Simulation summary

Within Stillinger-Weber (force field), rhombohedral Zn3HgS3Te (R3m) (under uniaxial strain of +0.8% in the [1-100] direction) is found to have a volume of 23.0 Å³/atom.
Within SevenNet-0 (machine-learned potential), KHg2-type Al2Sr is found to have a volume of 25.2 Å³/atom.
Within DFT-PBEsol, ScInAl2O6 (P-3m1) (at 8 GPa) is found to have a volume of 10.2 Å³/atom.
Within MACE-MPA-0 (machine-learned potential), tetragonal AlAu2Pt (I-4m2) is found to have a volume of 16.3 Å³/atom.
hexagonal BeNaAs (P6_3/mmc) was studied in vdW-DF3-opt1, where its volume equals 18.5 Å³/atom. In experiments on BeNaAs (P63/mmc), the volume is 18.85 Å³/atom (diffraction).
Within SevenNet-0 (machine-learned potential), Sr4NiPtCu2P4 (Imm2) is found to have a volume of 21.1 Å³/atom.
Within r2SCAN+D4, monoclinic Ag4C2S3O3 (Pm) is found to have a volume of 17.2 Å³/atom.
rhombohedral Cu3AgNi (R3m) was studied in DFT (r2SCAN), where its volume equals 12.5 Å³/atom.